Compound	Symmetry	Functional	Result	experiment
sulvanite copper niobium sulfide	P$\bar{4}$3m, No. 215	r²SCAN0	calculated band gap 3.5 eV	-
Pb3O4	P42/mbc	AM05	volume 19 Å³ per atom	volume = 18.20 Å³/atom (293 K, diffraction)
InNaSe$_{2}$	R$\bar{3}$m, No. 166	BEEF-vdW	formation energy -0.8 eV per atom	-
α-zirconium tungstate	-	optB86b-vdW	isotropic shear modulus 29.7 GPa; isotropic Young's modulus 80.7 GPa; isotropic Poisson's ratio 0.356; elastic constant C11 145 GPa; elastic constant C12 68.1 GPa; elastic constant C13 68.1 GPa	C11 = 128.4 GPa (alpha, cubic, 300 K, resonant ultrasound), C12 = 75.5 GPa (0 K, resonant ultrasound)
EuK$_{2}$Se$_{5}$Si	P2$_{1}$/c, No. 14	HSEsol	spin moment of Eu 6.92 μB	-
B1 silver chloride	-	r²SCAN0	electronic permittivity 3.91	electronic permittivity = 3.97
B$_{8}$Ce$_{15}$N$_{25}$	R$\bar{3}$c, No. 167	r²SCAN+D4	volume 13 Å³ per atom	volume = 13.38 Å³/atom (diffraction)
cubic calcium fluoride	-	LAK	bulk modulus 94 GPa	bulk modulus = 82.71 GPa (single crystal)